Computed values

RbBiMo2O8 (P21/c) / r²SCAN / highest Γ-point phonon frequency without LO–TO splitting: 976 cm-1 / dS/dΩ of the strongest Raman line within 120–400 cm⁻¹: 118.5 10⁻⁹ per cm and steradian / area of the dominant Raman band in the 120–400 cm⁻¹ window normalised to the whole-spectrum area: 6 % / total Raman scattering efficiency in the 120–400 cm⁻¹ range (excluding LO modes): 821.0 10⁻⁹ per cm and steradian
potassium osmate(VI) (K₂OsO₄) (#38) / r2SCAN+rVV10 / highest Γ-point phonon frequency without LO–TO splitting: 847 cm-1 / position of the strongest IR band: 614 cm-1 / strongest IR peak intensity normalized to the sum of all IR intensities: 38 % / integrated intensity of the strongest infrared band: 1910 km/mol per formula unit / volume-normalised total infrared band strength: 46.41 km/mol per Å³
potassium trifluorochromate(II) (KCrF₃) (#62) / r²SCAN / highest Γ-point phonon frequency without LO–TO splitting: 517 cm-1
BaAg₈ (#44) / r²SCAN / highest Γ-point phonon frequency without LO–TO splitting: 190 cm-1 / min. optical phonon freq.: 21 cm-1 / frequency ω for in-phase motion of barium and its periodic copies: 56 cm-1
monoclinic BIT / r2SCAN+U / highest Γ-point phonon frequency without LO–TO splitting: 848 cm-1 / strongest IR peak intensity normalized to the sum of all IR intensities: 15 % / integrated intensity of the strongest infrared band: 4570 km/mol per formula unit / volume-normalised total infrared band strength: 123.09 km/mol per Å³ / position of the strongest IR band: 245 cm-1
CsCuO₂ (#63) / r2SCAN+U / highest Γ-point phonon frequency without LO–TO splitting: 680 cm-1 / strongest IR peak intensity normalized to the sum of all IR intensities: 80 % / integrated intensity of the strongest infrared band: 1209 km/mol per formula unit / volume-normalised total infrared band strength: 17.33 km/mol per Å³ / position of the strongest IR band: 609 cm-1
SiO2 (I-42d) / r²SCAN / highest Γ-point phonon frequency without LO–TO splitting: 1211 cm-1 / strength of the most intense infrared absorption line from 770 to 1250 cm⁻¹, normalised to the whole-spectrum total: 28 % / band strength A of the most intense infrared absorption within 770–1250 cm⁻¹: 747 km/mol per formula unit / ΣI_IR/V (770–1250 cm⁻¹): 60.67 km/mol per Å³ / position of the strongest infrared absorption line in the range 770 to 1250 cm⁻¹: 1071 cm-1; vs experiment: SiO2 (rutile (stishovite), P42/mnm): highest zone-centre phonon = 967 cm⁻¹ (Raman scattering)
Ba3TiO5 (P4/ncc) / r2SCAN+U / highest Γ-point phonon frequency without LO–TO splitting: 789 cm-1 / strongest IR peak intensity normalized to the sum of all IR intensities: 27 % / integrated intensity of the strongest infrared band: 1779 km/mol per formula unit / volume-normalised total infrared band strength: 41.37 km/mol per Å³ / position of the strongest IR band: 699 cm-1
HfZr3O8 (P-43m) / r²SCAN / highest Γ-point phonon frequency without LO–TO splitting: 733 cm-1
Mn2Ga3AlO8 (R-3m) / r2SCAN+U / highest Γ-point phonon frequency without LO–TO splitting: 722 cm-1 / strongest IR peak intensity normalized to the sum of all IR intensities: 31 % / integrated intensity of the strongest infrared band: 2801 km/mol per formula unit / volume-normalised total infrared band strength: 61.81 km/mol per Å³ / position of the strongest IR band: 346 cm-1
BaAu12 (Fm-3c) / r²SCAN / highest Γ-point phonon frequency without LO–TO splitting: 158 cm-1 / min. optical phonon freq.: 30 cm-1 / frequency ω for in-phase motion of barium and its periodic copies: 65 cm-1
TeS₂O₈ (#5) / r2SCAN+rVV10 / highest Γ-point phonon frequency without LO–TO splitting: 1417 cm-1 / position of the strongest Raman peak between 120 and 400 cm⁻¹: 315 cm-1 / dS/dΩ of the strongest Raman line within 120–400 cm⁻¹: 287.8 10⁻⁹ per cm and steradian / area of the dominant Raman band in the 120–400 cm⁻¹ window normalised to the whole-spectrum area: 23 % / total Raman scattering efficiency in the 120–400 cm⁻¹ range (excluding LO modes): 692.0 10⁻⁹ per cm and steradian
β-SeO2 (Pmc21) / r2SCAN+rVV10 / highest Γ-point phonon frequency without LO–TO splitting: 927 cm-1 / position of the strongest Raman peak between 700 and 1400 cm⁻¹: 885 cm-1 / dS/dΩ of the strongest Raman line within 700–1400 cm⁻¹: 529.2 10⁻⁹ per cm and steradian / area of the dominant Raman band in the 700–1400 cm⁻¹ window normalised to the whole-spectrum area: 20 % / total Raman scattering efficiency in the 700–1400 cm⁻¹ range (excluding LO modes): 701.6 10⁻⁹ per cm and steradian
Cu₃Ga₂VO₆ (#12) / r2SCAN+U / highest Γ-point phonon frequency without LO–TO splitting: 710 cm-1 / strongest IR peak intensity normalized to the sum of all IR intensities: 30 % / integrated intensity of the strongest infrared band: 2064 km/mol per formula unit / volume-normalised total infrared band strength: 50.72 km/mol per Å³
Cu₂GaAlO₄ (#164) / r2SCAN+U / highest Γ-point phonon frequency without LO–TO splitting: 793 cm-1 / strongest IR peak intensity normalized to the sum of all IR intensities: 40 % / integrated intensity of the strongest infrared band: 1861 km/mol per formula unit / volume-normalised total infrared band strength: 56.05 km/mol per Å³ / position of the strongest IR band: 467 cm-1
Y₂Mg₁₇ (#166) / r²SCAN / highest Γ-point phonon frequency without LO–TO splitting: 346 cm-1 / min. optical phonon freq.: 68 cm-1 / frequency ω for in-phase motion of yttrium and its periodic copies: 90 cm-1